trigonal Ca₃SiS (space group P3m1) by DFT (r2SCAN) => volume 28 Å³ per atom
t-ZrO₂ by DFT (PBE) => volume 12 Å³ per atom [experiment: volume 11.16 Å³/atom (diffraction)]
B2 FeCo (space group Pm-3m) by DFT (PBE) => volume 11 Å³ per atom [experiment: volume 11.66 Å³/atom (diffraction)]
TiSiC2 (space group P63mc), +1.5% uniaxial strain along [0001] by LAK => volume 12 Å³ per atom
cubic TiV₂ (space group Fd3̄m), under uniaxial strain of -1.5% in the [111] direction by MEAM (force field) => volume 15 Å³ per atom
GaSb4As5 (space group Cm) by DFT (r2SCAN) => volume 32 Å³ per atom
orthorhombic Mg₂SnO₄ (space group Pbam) by DFT (PBE) => volume 11 Å³ per atom
hawleyite (CdS) by RPBE => volume 27 Å³ per atom [experiment: volume 24.81 Å³/atom (diffraction)]